DFT results

* LaCu2BiO2Se2 [Cmm2]: r²SCAN density ρ 7.771 g/cc, average nearest-neighbor distance 2.405 Å, lattice parameter along the a axis 5.639 Å, lattice constant b 16.92 Å, c lattice constant 8.936 Å, mean distance d_avg of the 4 nearest atoms from the Se site 2.501 Å
* ordered RuGe₀.₄Si₀.₆ [P2/m]: PBEsol density ρ 9.518 g/cc, average nearest-neighbor distance 2.523 Å, lattice parameter along the a axis 6.594 Å, lattice constant b 2.946 Å, c lattice constant 6.599 Å, lattice parameter β (conventional cell) 90.19 °
* In4 Pd1 Pt3 [Im3̄m], uniaxial [110] strain of -0.75%: r²SCAN density ρ 13.58 g/cc, average nearest-neighbor distance 2.832 Å, shortest bond length from In to its first coordination sphere 2.832 Å, longest In–X distance (X = first-shell neighbor) 2.844 Å, mean transverse normal strain 0.304 %
* Co3 Hf2 Si4 [P3̄m1]: r²SCAN density ρ 8.003 g/cc, average nearest-neighbor distance 2.333 Å, lattice parameter along the a axis 3.862 Å, c lattice constant 10.38 Å, avg. 1NN shell distance (Co site) 2.369 Å
* O8 Sc1 Ta2 Y1 [I4̄]: HSE06 density ρ 7.455 g/cc, average nearest-neighbor distance 1.944 Å, lattice parameter along the a axis 5.099 Å, c lattice constant 10.69 Å, mean distance d_avg of the 8 nearest atoms from the Sc site 2.256 Å
* CuPt-type In₀.₅Ga₀.₅As: r²SCAN density ρ 5.417 g/cc, average nearest-neighbor distance 2.503 Å, lattice parameter along the a axis 4.164 Å, c lattice constant 20.48 Å, minimum pair distance r_min around Ga sites 2.448 Å
* Cu3 Mg2 S6 Zn1 [P2/m]: r²SCAN density ρ 4.282 g/cc, average nearest-neighbor distance 2.389 Å, lattice parameter along the a axis 6.231 Å, lattice constant b 3.527 Å, c lattice constant 8.774 Å, lattice parameter β (conventional cell) 91.48 °
* B4 Cr2 In1 V1 [Pmmm]: r²SCAN density ρ 6.775 g/cc, average nearest-neighbor distance 2.006 Å, lattice parameter along the a axis 2.939 Å, lattice constant b 2.960 Å, c lattice constant 8.816 Å, mean distance d_avg of the 2 nearest atoms from the In site 2.600 Å
* Hg2 Mg1 Te3 [P3̄m1]: r²SCAN density ρ 8.001 g/cc, average nearest-neighbor distance 3.006 Å, lattice parameter along the a axis 4.293 Å, c lattice constant 10.51 Å, mean distance d_avg of the 6 nearest atoms from the Te site 3.036 Å
* germanium(II) telluride [P6₃/mmc]: r²SCAN density ρ 6.107 g/cc, average nearest-neighbor distance 3.011 Å, lattice parameter along the a axis 4.157 Å, c lattice constant 7.275 Å, mean distance d_avg of the 6 nearest atoms from the Ge site 3.011 Å; vs measured: GeTe (R3m): density = 6.2 g/cm³
* Ca2 Ge2 Ni1 [C2/m]: r²SCAN density ρ 4.556 g/cc, average nearest-neighbor distance 2.662 Å, lattice parameter along the a axis 10.70 Å, lattice constant b 4.276 Å, c lattice constant 10.33 Å, lattice parameter β (conventional cell) 118.7 °
* Al2 Cu2 Pt1 Ru1 [Fmm2]: r²SCAN density ρ 9.484 g/cc, average nearest-neighbor distance 2.489 Å, lattice parameter along the a axis 4.831 Å, lattice constant b 9.436 Å, c lattice constant 7.332 Å, mean distance d_avg of the 13 nearest atoms from the Pt site 2.785 Å
* InAl3NAs3 [Pmm2]: r²SCAN density ρ 4.519 g/cc, average nearest-neighbor distance 2.305 Å, lattice parameter along the a axis 3.868 Å, lattice constant b 3.869 Å, c lattice constant 10.67 Å, mean distance d_avg of the 4 nearest atoms from the N site 2.074 Å
* ordered Mg₀.₇₅Hg₀.₂₅S₀.₂₅Se₀.₇₅ [Pm]: HSE06 density ρ 4.314 g/cc, average nearest-neighbor distance 2.528 Å, lattice parameter along the a axis 6.829 Å, lattice constant b 4.213 Å, c lattice constant 7.258 Å, lattice parameter β (conventional cell) 90.01 °
* half-Heusler ErNiBi [F-43m]: PBEsol density ρ 11.09 g/cc, average nearest-neighbor distance 2.766 Å, lattice parameter along the a axis 6.387 Å, mean distance d_avg of the 4 nearest atoms from the Er site 2.766 Å; vs measured: a = 6.386 Å (polycrystal, powder X-ray diffraction)
* Hg1 Pb2 S2 Se2 Sn1 [Pm]: PBEsol density ρ 7.803 g/cc, average nearest-neighbor distance 2.789 Å, lattice parameter along the a axis 7.168 Å, lattice constant b 4.171 Å, c lattice constant 20.41 Å, lattice parameter β (conventional cell) 90.07 °